Q: What does PBE0 give for the V_Ga⁰ defect in GaAlN₂ (space group #123) (+0.8% biaxial strain in the (001) plane, 32-atom supercell) (remark: doubtful: the moment doesn't fit the electron count, so bands are partly filled on this k-mesh)?
A: The computed largest energy gap near the Fermi level is 2.018 eV, the computed HOMO-LUMO energy gap ΔEHL is 0.000 eV, the total magnetic moment per cell is 1.749 Bohr magnetons and the maximum spin magnetic moment on a single atom is 0.132 Bohr magnetons.

Task: estimate the DFT-r2SCAN result for Cd₂Zn₃S₄Se (space group #160).
Answer: formation energy -0.87 eV atom⁻¹

Q: What does HSE06@PBE give for the (001) surface of alpha-cristobalite SiO2 (space group P41212) (7.1 Å film)?
A: The electron affinity is 4.18 eV.
Experiment gives SiO2 (phase not stated) an electron affinity of 0.9 eV.

Q: What does DFT-PBE give for MgCd₂Zn₃O₆ (space group #5)?
A: The shortest nearest-neighbor distance is 1.992 Å.

Task: estimate the DFT-PBEsol result for the V_Te⁰ defect (next to 2 Cd and 2 Mg) in Mg₂CdHgTe₄ (space group #1) (cell size N_atoms = 32).
Answer: average outward displacement of the defect's nearest neighbors -0.199 Å and largest host-atom relaxation distance 0.900 Å

Q: What does PET-OMAD-S (machine-learned potential) give for a (112̄0) slab of Cd₅S₄Se (space group #160) (thickness t = 6.3 Å)?
A: The surface formation energy is 0.43 J/m².

Task: estimate the DFT-PBEsol result for MgPtO₂ (space group #166).
Answer: electronic density of states near the Fermi level (within about 0.4 eV) 0.730 states/eV per atom

Task: estimate the MACE-MPA-0 (machine-learned potential) result for Sr2TiZrO6 (space group P4/mcc).
Answer: volume per atom 13.3 A^3/atom

Task: estimate the MS2 result for a (112̄0) slab of TiSiC₂ (space group #156) (thickness t = 9.7 Å).
Answer: VBM depth below vacuum 4.31 eV

Q: What does DFT-PBE give for a (100) slab of GeSi₅ (space group #44) (H-terminated 5.8 Å slab)?
A: The z_max − z_min of the non-H nuclei in the slab is 3.886 Å and the smallest separation between two non-hydrogen atoms is 2.353 Å.

Task: estimate the DFT-PBE result for a (001) slab of rock-salt strontia (space group #225) (thickness t = 13.0 Å).
Answer: surface formation energy 0.51 J/m²

Task: estimate the DFT-PBE result for a (0001) slab of corundum-type titanium sesquioxide (thickness t = 7.0 Å).
Answer: mean nearest-neighbor separation 1.927 Å, slab thickness between the outermost nuclei 5.633 Å and shortest nearest-neighbor distance 1.831 Å

Q: What does DFT-PBEsol give for a (110) slab of potassium metal (K) (space group #229) (thickness t = 18.7 Å)?
A: The computed electronic band gap is 0.00 eV.
In the lab, bulk K (Im-3m) shows a band gap of 0 eV (a metal, no gap).

Task: estimate the DFT-PBEsol result for a (110) slab of CoRuAl₂ (space group #123) (thickness t = 10.3 Å).
Answer: mean nearest-neighbor separation 2.469 Å, slab thickness between the outermost nuclei 8.304 Å and shortest nearest-neighbor distance 2.389 Å

Task: estimate the DFT-PBEsol result for the Asᵢ⁰ defect in Ga₂AlAs₃ (space group #156) (24-atom simulation cell, with respect to the elemental phases).
Answer: defect formation enthalpy ΔHf 3.29 eV

Task: estimate the PBE+D3(BJ) result for a 2D sheet of hexagonal H₂CdO₂ (N = 3 layers).
Answer: electron affinity 2.46 eV